{"formula": "ZrO2", "sg": "Pca21", "xc": "DFT-r2SCAN", "ΔEf [eV atom⁻¹]": -3.79, "experimental value": "ZrO2 (P21/c): formation enthalpy -1101 kJ/mol (at 298.15 K)"}
{"formula": "trigonal ZrSn3Se5Te3", "sg": "No. 156", "xc": "DFT-r2SCAN", "remark": "doubtful: it includes the strain energy of another functional's geometry", "ΔEf [eV atom⁻¹]": -0.56}
{"formula": "PbSi5N8", "sg": "Pm", "xc": "PBE+D3(BJ)", "remark": "doubtful: it includes the strain energy of another functional's geometry", "ΔEf [eV atom⁻¹]": -0.70}
{"formula": "TaNb3P4", "sg": "C2", "xc": "DFT-r2SCAN", "remark": "doubtful: it includes the strain energy of another functional's geometry", "ΔEf [eV atom⁻¹]": -1.08}
{"formula": "orthorhombic ordered CsCl0.6Br0.4", "sg": "No. 71", "xc": "optB88-vdW", "ΔEf [eV atom⁻¹]": -2.36}
{"formula": "Cu3Au-type Ag3Au", "xc": "DFT-r2SCAN", "remark": "doubtful: it includes the strain energy of another functional's geometry", "ΔEf [eV atom⁻¹]": -0.05}
{"formula": "tetragonal ZrNiSi2 (zirconium nickel silicide)", "sg": "No. 123", "xc": "LAK", "ΔEf [eV atom⁻¹]": -0.32}
{"formula": "ScAlN2", "sg": "P-3m1", "xc": "PET-OMat-S (machine-learned potential)", "ΔEf [eV atom⁻¹]": -1.54}
{"formula": "InGaSeTe", "sg": "R3m", "xc": "r2SCAN+D3(BJ)", "remark": "doubtful: it includes the strain energy of another functional's geometry", "ΔEf [eV atom⁻¹]": -0.48}
{"formula": "monoclinic intermetallic PdAuSn6Bi2", "sg": "No. 5", "xc": "AM05", "remark": "doubtful: it includes the strain energy of another functional's geometry", "ΔEf [eV atom⁻¹]": -0.17}
{"formula": "trigonal ordered CdS0.5Se0.5", "sg": "No. 156", "xc": "DFT-PBEsol", "ΔEf [eV atom⁻¹]": -0.60}
{"formula": "tetragonal NaLaZr2O6 (sodium lanthanum zirconium oxide)", "sg": "No. 121", "xc": "SevenNet-l3i5+D3(BJ) (machine-learned potential)", "ΔEf [eV atom⁻¹]": -3.18}
{"formula": "trigonal YAlN2 (yttrium aluminum nitride)", "sg": "No. 156", "xc": "DFT-PBE", "remark": "doubtful: it includes the strain energy of another functional's geometry", "ΔEf [eV atom⁻¹]": -1.20}
{"formula": "Pt3Zn3Sn2", "sg": "P-6m2", "xc": "DFT-PBE", "remark": "doubtful: it includes the strain energy of another functional's geometry", "ΔEf [eV atom⁻¹]": -0.25}
{"formula": "rhombohedral KScSTe", "sg": "No. 160", "xc": "PET-OMat-S (machine-learned potential)", "ΔEf [eV atom⁻¹]": -1.48}
{"formula": "monoclinic Sn3GeSi2N8", "sg": "No. 6", "xc": "PBE+D3(BJ)", "ΔEf [eV atom⁻¹]": -0.28}